How well do first-principles methods describe Zr6CoSn2 (P-62m)?

Lattice constant a
- calculated, DFT-r2SCAN: 7.973 Å
- expt.: 7.973 Å (polycrystal, powder X-ray diffraction)

Lattice constant c
- calculated, DFT-r2SCAN: 3.498 Å
- expt.: 3.45 Å (polycrystal, powder X-ray diffraction)